Task: estimate the HSE06@PBE result for the neutral Sn_Mg defect in Mg₄SnSiO₈ (F-43m, #216) (28-atom cell).
Answer: calculated widest gap in the density of states around EF 2.232 eV and calculated gap between the highest occupied and lowest unoccupied levels 1.495 eV

Task: estimate the DFT (LDA) result for a neutral Ge-on-Si antisite (site 1 of 4) in GeSi4 (C2/m) (30-atom cell).
Answer: calculated widest gap in the density of states around EF 0.605 eV and calculated gap between the highest occupied and lowest unoccupied levels 0.605 eV
In the lab, Si0.8Ge0.2 (alloy, amorphous) shows an optical gap of 1.62 eV (film, hydrogenated (a-Si1-xGex:H), glow discharge).

Task: estimate the DFT-HSE06 result for Cd₂Zn₃S₄Se (R3m, #160).
Answer: calculated widest gap in the density of states around EF 2.276 eV and calculated gap between the highest occupied and lowest unoccupied levels 2.276 eV

Q: What does PBE+D4 give for H₂CdO₂ (P-3m1, #164)?
A: The calculated widest gap in the density of states around EF is 1.657 eV and the calculated gap between the highest occupied and lowest unoccupied levels is 1.657 eV.
In the lab, H2CdO2 (P-3m1) shows a band gap of 4.45 eV (nanostructure, 40 nm, optical absorption).